MS1 run on PdCu2Ti (space group P4/mmm) finished: average DOS within approximately ±0.4 eV of the Fermi level = 0.805 states/eV per atom, degree of spin polarisation around EF = 31.13 %, largest atomic spin magnetic moment = 0.926 Bohr magnetons
r²SCAN+D4 run on Al4AgZnAu4Sr2 (space group C2/m) finished: average DOS within approximately ±0.4 eV of the Fermi level = 0.300 states/eV per atom
r²SCAN run on ordered MgLaAuSi1.5Ge0.5 (space group C2) finished: formation enthalpy = -0.7 eV atom⁻¹
r²SCAN run on Ru2RhAl (space group P2/m) finished: volumetric mass density = 10.10 g/cm3, ⟨dNN⟩ = 2.641 Å, a-axis length = 4.523 Å, b lattice parameter = 2.730 Å, unit-cell edge length c = 4.614 Å, β (conventional cell) = 106.7 deg
PET-OMAD-S (machine-learned potential) run on TaRb3O8 (space group I-42m) finished: bulk modulus B0 = 33 GPa
PET-OMat-S (machine-learned potential) run on GaNi2Sb (space group P-6m2) finished: formation enthalpy = -0.3 eV atom⁻¹
GFN1-xTB (tight binding) run on WZ InP, -1.5% biaxial strain in the (10-10) plane finished: cell volume per atom = 26 A^3/atom; vs experiment: unstrained InP (F-43m): volume = 25.03 Å³/atom (diffraction)
vdW-DF3-opt2 run on Au2CdSnSeTe3 (space group Cm) finished: formation enthalpy = -0.1 eV atom⁻¹